Computed values

Q: What does r2SCAN give for tetragonal YNbO4?
A: The cell volume per atom is 12 Å³ per atom.
In experiments on YNbO4 (C2/c), the volume is 12.36 Å³/atom (diffraction).